DFT results

rhombohedral CdCuSe2 (space group No. 160) was studied in DFT-PBE, where its calculated energy gap equals 0.0 eV.
orthorhombic ordered Ga0.5Al0.5Sb0.75As0.25 (space group No. 42) was studied in HSE06@PBE, where its calculated energy gap equals 0.8 eV.
Within DFT (LDA), InVO3 (space group R3c) is found to have a calculated energy gap of 0.0 eV.
monoclinic ordered Cs2Sn0.5Ge0.5I0.5Cl5.5 (space group No. 8) was studied in r2SCAN+D3(BJ)-ATM, where its calculated energy gap equals 2.0 eV.
Within DFT (LDA), cubic BaCl2 (space group Fm-3m) is found to have a calculated energy gap of 5.0 eV.
Experiment gives MoSSe (Janus 1H monolayer, P3m1) an optical gap of 1.75 eV (monolayer, 77 K, photoluminescence). Within HSE06@PBE, 3R-MoSSe (space group R3m) is found to have a calculated energy gap of 1.1 eV.
monoclinic Hg4TeSO8 (space group No. 3) was studied in HSE06@PBE, where its calculated energy gap equals 2.1 eV.
Measurements on bulk MoB (β, Cmcm) find a band gap of 0 eV (metallic, no gap). a (001)-oriented β-molybdenum monoboride surface (space group No. 63) (7.7 Å slab) was studied in PW91, where its calculated energy gap equals 0.0 eV.
Within PBE+D3(BJ), a sheet of TaMoSe2S2 (space group Cm) (1 layer) is found to have a calculated energy gap of 0.0 eV.
a (100)-oriented orthorhombic ordered Ge0.5Si0.5O2 surface (space group No. 65) (15.3 Å slab) was studied in DFT-PBE, where its calculated energy gap equals 2.5 eV.
A 2D sheet of monoclinic ordered W0.5Mo0.5O2 (space group No. 8) (thickness of 3 layers) was studied in DFT-HSE06, where its calculated energy gap equals 1.5 eV.
A thin (10-10)-oriented layer of AlCu (approx. thickness: 7 Å, orientation: {211} (parent cubic basis), substitution: Ag for outermost Cu) was studied in DFT-PBE, where its calculated energy gap equals 0.0 eV.
Measurements on bulk CdS (hexagonal (wurtzite), P63mc) find a band gap of 2.44 eV (powder, UV-Vis diffuse reflectance). a (001)-oriented B1 cadmium sulfide surface (8.1 Å slab) was studied in DFT (LDA), where its calculated energy gap equals 0.0 eV.
In experiments on InTe (P63/mmc), the band gap is 2.1 eV (film, 1 layer, scanning tunnelling spectroscopy). Within r2SCAN+D3(BJ), a 2D sheet of hexagonal indium monotelluride (space group No. 194) (thickness of 2 layers) is found to have a calculated energy gap of 1.4 eV.
Within SCAN, a (100)-oriented orthorhombic ordered Sn0.5Ge0.5O2 surface (space group No. 65) (12.9 Å slab) is found to have a calculated energy gap of 1.1 eV.
Within DFT-PBEsol, a 2D sheet of NbSnPtSe5S is found to have a calculated energy gap of 0.0 eV.
Experimentally, GeO2 (rutile, P42/mnm) has a band gap of 4.68 eV (10 K, optical absorption). Within GW (G0W0@PBE), α-PbO2-type germanium dioxide is found to have a calculated energy gap of 3.8 eV.
In the lab, In0.5Al0.5P (alloy, F-43m) shows a smallest direct gap of 2.69 eV (film, 5 K). a (11-20)-oriented CuPt-type In0.5Al0.5P surface (6.1 Å slab) was studied in DFT-PBE, where its calculated energy gap equals 0.7 eV.
Within DFT-PBE, triclinic Au6CdZrSeS5 (space group No. 1) is found to have a calculated energy gap of 0.5 eV.
In the lab, PbS0.5Se0.5 (alloy, Fm-3m) shows a band gap of 0.33 eV (300 K). Pb2SSe (space group R-3m) was studied in DFT (LDA), where its calculated energy gap equals 0.2 eV.
Experimentally, ZnSe (F-43m) has a band gap of 2.58 eV (298 K, direct). cubic zinc selenide was studied in B3PW91, where its calculated energy gap equals 2.4 eV.
cubic ordered Sn0.375Si0.125Ge0.5 (space group No. 215) was studied in PBE+D3(BJ), where its calculated energy gap equals 0.0 eV.
Within DFT-PBEsol, a (001)-oriented orthorhombic PdAg2 surface (space group No. 71) (4.3 Å slab) is found to have a calculated energy gap of 0.0 eV.
Within HSE06@PBE, a thin (010)-oriented layer of ordered Hf0.5Zr0.5O2 (slab thickness of about 10 Å, surface indexed in the ordered cell) is found to have a calculated energy gap of 5.1 eV.